orthorhombic Al₂BP₃ (space group #21) by PET-OMAD-S (machine-learned potential) → volume per atom 17.2 A^3/atom
monoclinic Li₂CSe₃ (space group #12) by PBE (remark: doubtful: the gap is so narrow that the bands may be inverted) → conduction-band effective mass 0.62 m_e
rhombohedral In₂PAs (space group #160) by rSCAN → formation energy -0.38 eV atom⁻¹
defect chalcopyrite HgGa₂Se₄, -0.75% [001] uniaxial strain by PBEsol (remark: doubtful) → ⟨ε∞⟩ 9.052, orientationally averaged refractive index in the long-wavelength limit 3.009
rutile HfO₂, -3% [100] uniaxial strain by CHGNet 0.3.0 (machine-learned potential) → volume per atom 12.6 A^3/atom [experiment: unstrained HfO2 (P21/c): volume = 11.53 Å³/atom (diffraction)]
chalcopyrite LiInTe₂ by PET-OMat-S (machine-learned potential) → volume per atom 34.1 A^3/atom
rhombohedral cesium lead chloride Cs₄PbCl₆ (space group #167), (112̄0) in-plane biaxial strain of -0.8% by HSEsol → calculated lowest direct bandgap 5.203 eV [experiment: unstrained Cs4PbCl6 (R-3c): optical gap = 4.32 eV (polycrystal, optical absorption)]
monoclinic gallium aluminum phosphide Ga₂AlP₃ (space group #8) by MACE-MPA-0 (machine-learned potential) → formation energy -0.49 eV atom⁻¹
monoclinic hafnium tin oxide HfSn₃O₈ (space group #3) by r2SCAN (remark: doubtful: it includes the strain energy of another functional's geometry) → formation energy -2.41 eV atom⁻¹
orthorhombic lead zirconium titanium oxide Pb₃Zr₂TiO₉ (space group #38), ε_biax = -4.5% in the (100) plane, all other strains zero by r2SCAN+rVV10 → E_strained − E_unstrained 64.78 meV atom⁻¹, average in-plane normal stress (+ tensile, − compressive) -18.81 GPa
B-type Sc₂O₃ (space group #12) by MACE-MPA-0 (machine-learned potential) → formation energy -3.63 eV atom⁻¹ [experiment: Sc2O3 (Ia-3): formation enthalpy = -455.4 kcal/mol (298 K)]
Li (space group Im-3m) by MACE-MPA-0 (machine-learned potential) → Hill-averaged shear modulus GH 8.56 GPa, Hill Young's modulus EH 22.01 GPa, C11 21.86 GPa, C12 14.66 GPa, C44 15.10 GPa, ν_VRH 0.285 [experiment: shear modulus = 4 GPa (298 K, Hill average of elastic constants measured by nanoindentation), Young's modulus = 11.7 GPa (bcc), C11 = 13.4 GPa (bcc, single crystal), C12 = 11.3 GPa (single crystal), C44 = 10.8 GPa (bcc, single crystal, 78 K, adiabatic), Poisson's ratio = 0.359 (bcc)]